First-principles data

LaMnPN (P4/nmm) by r²SCAN → average volume per atom 15.0 Å³/atom
SrAg2CuCl6 (P1) by r2SCAN+rVV10 → average volume per atom 24.1 Å³/atom
C9H14N3O10S3Sm (P-1) by r2SCAN+rVV10 → average volume per atom 10.2 Å³/atom
Ni2AsTe2 (P63/mmc) by r2SCAN+rVV10 → average volume per atom 19.9 Å³/atom
PrHAt2 (R3m) by r2SCAN+rVV10 → average volume per atom 30.6 Å³/atom
Ca3Mg7Ga4 (C2/m) by r²SCAN → average volume per atom 23.3 Å³/atom
TmInSnCl6 (P312) by r2SCAN+rVV10 → average volume per atom 31.3 Å³/atom
YFeB14 (Imma) by r²SCAN → average volume per atom 8.0 Å³/atom
Y3Pt (Cmcm) by r²SCAN → average volume per atom 28.0 Å³/atom
Mg8In (I4/mmm) by r²SCAN → average volume per atom 22.5 Å³/atom
BaSr7Co2Fe6O24 (Amm2) by r2SCAN+U → average volume per atom 11.5 Å³/atom
NiPd7Cu4 (P-1) by r²SCAN → average volume per atom 13.6 Å³/atom
Ba3Sr4 (C2/m) by r²SCAN → average volume per atom 61.1 Å³/atom
TlSr2SbO6 (P21/c) by r²SCAN → average volume per atom 14.0 Å³/atom
Mg5Cu4 (C2/m) by r²SCAN → average volume per atom 16.0 Å³/atom
Ba3Mg3Ag2 (Pnma) by r²SCAN → average volume per atom 34.1 Å³/atom
MnFe4IrSi2 (P-4m2) by r²SCAN → average volume per atom 11.8 Å³/atom
La2PaN4 (Pbam) by r²SCAN → average volume per atom 16.7 Å³/atom
Rb2Si2S5 (C2/c) by r2SCAN+rVV10 → average volume per atom 27.3 Å³/atom
Cu3CdTi4O12 (Im-3) by r2SCAN+U → average volume per atom 10.1 Å³/atom [lab value: volume = 10.09 Å³/atom (diffraction)]
Mg2Ag5Ga5 (C2/m) by r²SCAN → average volume per atom 17.3 Å³/atom
PS2 (C2) by r2SCAN+rVV10 → average volume per atom 23.0 Å³/atom
Co2CrAl (P4/mmm) by r²SCAN → average volume per atom 11.4 Å³/atom
Tl2CdI2F2 (I4/mmm) by r2SCAN+rVV10 → average volume per atom 26.3 Å³/atom
Mg4Zr5 (I4/mmm) by r²SCAN → average volume per atom 22.6 Å³/atom
Hf8Ni3Ag (P4/mmm) by r²SCAN → average volume per atom 18.4 Å³/atom
BiNpO4(OH)2 (P-1) by r²SCAN → average volume per atom 12.9 Å³/atom
Ho5Tc2O12 (C2/m) by r²SCAN → average volume per atom 12.8 Å³/atom
Y3In5 (Cmmm) by r²SCAN → average volume per atom 25.6 Å³/atom
Ca3Cd2Ga (P-3m1) by r²SCAN → average volume per atom 26.6 Å³/atom
ScTi2W (P4/mmm) by r²SCAN → average volume per atom 18.6 Å³/atom
KBiCuBr5 (C2/c) by r2SCAN+rVV10 → average volume per atom 32.5 Å³/atom